B1 cesium fluoride, potassium dopant on a cesium site, sublattice concentration 1/16 by HSE06@PBE => calculated width of the largest electronic gap close to EF 7.377 eV, calculated energy gap between occupied and unoccupied states 7.377 eV; vs expt.: undoped CsF (NaCl structure, Fm-3m): band gap = 9.8 eV
Lu2CdS4 [I41/amd], In substituting for Lu, 1 in 8 by HSE06@PBE => calculated width of the largest electronic gap close to EF 2.303 eV, calculated energy gap between occupied and unoccupied states 2.303 eV; vs expt.: undoped Lu2CdS4 (Fd-3m): band gap = 2.5 eV (powder, 300 K, optical)
ScInN2 [P3m1], neutral oxygen interstitial, 36-site supercell by AM05 => calculated width of the largest electronic gap close to EF 1.308 eV, calculated energy gap between occupied and unoccupied states 1.308 eV
Ge3Si3N8 [P-6], neutral vacancy on the germanium sublattice, 42-site supercell by DFT-PBEsol (remark: doubtful) => calculated width of the largest electronic gap close to EF 2.481 eV